According to PET-OMAD-S (machine-learned potential), ordered W0.5Mo0.5N (Pnnm, no. 58) has a volume of 9.9 A^3/atom.

According to DFT-PBEsol, Pd3B (Pnma, no. 62) has a volume of 12.4 A^3/atom. Experiment gives Pd3B (Pnma) a volume of 12.49 Å³/atom (diffraction).

At the DFT-PBE level, Ca2Mn3O8 (C2/m) shows a volume of 11.9 A^3/atom. In the lab, it shows a volume of 11.53 Å³/atom (diffraction).

At the PET-OMat-S+D3(BJ) (machine-learned potential) level, BiSbSe2I2 (P21/m, no. 11) shows a volume of 31.4 A^3/atom.

According to DFT-r2SCAN, BaSrHfTiO6 (Pmmm) has a volume of 13.3 A^3/atom.

According to SCAN, zinc-blende scandium mononitride has a volume of 14.5 A^3/atom. Experimentally, ScN (Fm-3m) has a volume of 11.39 Å³/atom (diffraction).

According to DFT-PBE, ordered W0.5Mo0.5 (Cmmm, no. 65) has a volume of 15.9 A^3/atom.

According to DFT (LDA), Ta2AgLiO6 (R32, no. 155) has a volume of 11.0 A^3/atom.

According to DFT-r2SCAN, AlMoB MAB phase has a volume of 11.6 A^3/atom. In the lab, AlMoB (Cmcm) shows a volume of 11.61 Å³/atom (diffraction).

At the rev-vdW-DF2 level, 2H-niobium diselenide shows a volume of 21.4 A^3/atom. When it is measured, the volume is 21.44 Å³/atom (diffraction).

At the MACE-MPA-0+D3(BJ) (machine-learned potential) level, orthorhombic tridymite (silicon dioxide) (C2221, no. 20) shows a volume of 14.8 A^3/atom. In experiments on SiO2 (C2221), the volume is 15.08 Å³/atom (diffraction).

At the DFT-r2SCAN level, CdPb3Se2Te2 (C2/m, no. 12) shows a volume of 30.4 A^3/atom.